DFT results

r2SCAN+rVV10 predicts that trigonal CsNa2Sn3Sb3 (#156) has an atomic volume of 34.4 Å³ per atom. DFT (r2SCAN) predicts that the (110) orthorhombic Zn2SiS2 surface (#31) has a surface energy of 0.86 J/m². DFT (r2SCAN) gives rhombohedral NaCaLa6Al12Th8Si12O20 (#166) an atomic volume of 18.4 Å³ per atom. DFT (r2SCAN) gives cubic Cu2O (#227) a crystal density of 3.24 g/cm3, an energy relative to the most stable decomposition products of 241 meV per atom and an E_coh of 3.82 eV/atom. Measurements on Cu2O (Pn-3m) find a density of 6.1 g/cm³ and a cohesive energy of 3.7721 eV per atom (0 K). Boltzmann equation in r2SCAN+rVV10 predicts that HfTe5 (Cmcm) (temperature: 300) (remark: without scattering by electrons) has a lattice thermal conductivity (κxx + κyy + κzz)/3 at 300 K (r2SCAN, BTE) of 2.24 W/m-K, a smallest principal value of the lattice thermal conductivity tensor at 300 K from the Boltzmann transport equation with r²SCAN of 0.71 W/m-K and a r2SCAN+rVV10 anisotropy ratio (max/min) of the lattice thermal conductivity at 300 K of 5.8. As measured, it has a thermal conductivity of 0.41 W/(m K) (single crystal, along b, 295 K, time-domain thermoreflectance). r2SCAN+rVV10 predicts that rhombohedral Ni9In7Se4 (#166) has a crystal density of 8.22 g/cm3, an energy relative to the most stable decomposition products of 14 meV per atom, an E_coh of 3.99 eV/atom and an electronic density of states at the Fermi level N(EF) of 0.56 per eV per atom. r2SCAN with the gap of HSE06, with independent particles gives orthorhombic Ba2PdO3 (#71) (gap: HSE06, wavelength: 193, period: 100, width: 30, height: 150) a film refractive index at 193 nm of 2.23 and an imaginary part of the film's refractive index at 193 nm of 1.08. r2SCAN+rVV10 predicts that NiSeS (P3m1) has a G-modulus of 30 GPa and a modulus of elasticity in tension of 79 GPa.